theta-TaN, +0.75% biaxial strain in the (10-10) plane
functional: r2SCAN+SOC
volume: 10.9 Å³/atom
expt.: unstrained TaN (P-6m2): volume = 10.78 Å³/atom (diffraction)

Al<sub>4</sub>CuMo (space group I4/mmm)
functional: SCAN
volume: 17.3 Å³/atom

SnLiAs (space group R-3m)
functional: LAK
volume: 24.3 Å³/atom

Al<sub>2</sub>InScN<sub>4</sub> (space group P-4m2), +1.2% biaxial strain in the (100) plane
functional: PET-MAD-S 1.6 (machine-learned potential)
volume: 12.8 Å³/atom

KCs<sub>3</sub>I<sub>4</sub> (space group Cmmm)
functional: PET-MAD-S 1.6 (machine-learned potential)
volume: 54.9 Å³/atom

LaH2Br (space group R-3m), at 6 GPa
functional: r2SCAN+D3(BJ)-ATM
volume: 16.5 Å³/atom

ZrV2CN2 (space group Imm2)
functional: SOGGA
volume: 9.8 Å³/atom

NaHfS2 (space group R-3m)
functional: r2SCAN
volume: 19.3 Å³/atom

purple plague (Al<sub>2</sub>Au)
functional: HSE06
volume: 18.2 Å³/atom
expt.: volume = 18.00 Å³/atom (diffraction)

Be<sub>2</sub>HgSSe<sub>2</sub> (space group P3m1)
functional: LDA
volume: 18.9 Å³/atom

Bi<sub>2</sub>BeK<sub>4</sub> (space group R-3m)
functional: WC
volume: 41.1 Å³/atom

VCu<sub>2</sub>RbS<sub>4</sub> (space group Ama2)
functional: PBEsol
volume: 22.0 Å³/atom
expt.: volume = 22.71 Å³/atom (293 K, diffraction)

Ra2SrCaBr8 (space group C2/m), +1% uniaxial strain along [010]
functional: PET-MAD-S 1.6 (machine-learned potential)
volume: 36.6 Å³/atom

InCrAg<sub>2</sub>O<sub>4</sub> (space group C2/m)
functional: HSE06
remark: not the ground state
volume: 13.4 Å³/atom

Sn<sub>2</sub>GePb<sub>5</sub> (space group Pm)
functional: PET-OMat-S (machine-learned potential)
volume: 39.2 Å³/atom

Sr6SiGeO2 (space group Imm2), at 2 GPa
functional: r2SCAN
volume: 24.7 Å³/atom

BaSrGaGe (space group Amm2)
functional: PET-OMat-S (machine-learned potential)
volume: 33.1 Å³/atom

Bi<sub>3</sub>Cs<sub>4</sub>SbN<sub>4</sub> (space group Cm)
functional: PBEsol
remark: doubtful: the cell isn't fully relaxed
volume: 36.1 Å³/atom

GaZn<sub>2</sub>Rh (space group P4/mmm)
functional: r2SCAN
volume: 13.7 Å³/atom

Pt<sub>2</sub>TiZrSi<sub>2</sub> (space group P-4m2), -1.5% biaxial strain in the (001) plane
functional: r2SCAN
volume: 17.7 Å³/atom

AuBaSi<sub>2</sub>P<sub>3</sub> (space group P2<sub>1</sub>/m)
functional: AM05
volume: 22.7 Å³/atom

PbSi<sub>4</sub>C (space group Imm2), -1.2% uniaxial strain along [010]
functional: PET-OMat-S (machine-learned potential)
volume: 19.5 Å³/atom

AlCuBaSi<sub>2</sub> (space group I-4m2), -0.8% uniaxial strain along [001]
functional: SG4
volume: 19.1 Å³/atom

Sn<sub>2</sub>Si<sub>2</sub>CGe<sub>3</sub> (space group Amm2), at 6 GPa
functional: HSE12
volume: 20.0 Å³/atom

VRuZr<sub>2</sub>N<sub>4</sub> (space group P3m1)
functional: PBEsol
volume: 10.5 Å³/atom

Zn<sub>2</sub>Li<sub>2</sub>Ca (space group I4/mmm)
functional: HSE06
volume: 21.0 Å³/atom

ZnCaO<sub>2</sub> (space group P4/mmm)
functional: HSE06
volume: 12.4 Å³/atom

Rh<sub>3</sub>ScB<sub>2</sub> (space group P6/mmm)
functional: PET-OMAD-S (machine-learned potential)
volume: 12.3 Å³/atom

In4Ga2P3As3 (space group P3m1), at 1 GPa
functional: PBEsol
volume: 24.6 Å³/atom

Ti2CoAl3 (space group P4/mmm)
functional: r2SCAN+rVV10
volume: 14.3 Å³/atom

CsOsF6 (space group R-3), -1.5% uniaxial strain along [1-100]
functional: GAM
volume: 18.8 Å³/atom

Cd<sub>3</sub>Nb (space group Pm-3m)
functional: LDA
volume: 18.2 Å³/atom
expt.: volume = 18.72 Å³/atom (diffraction)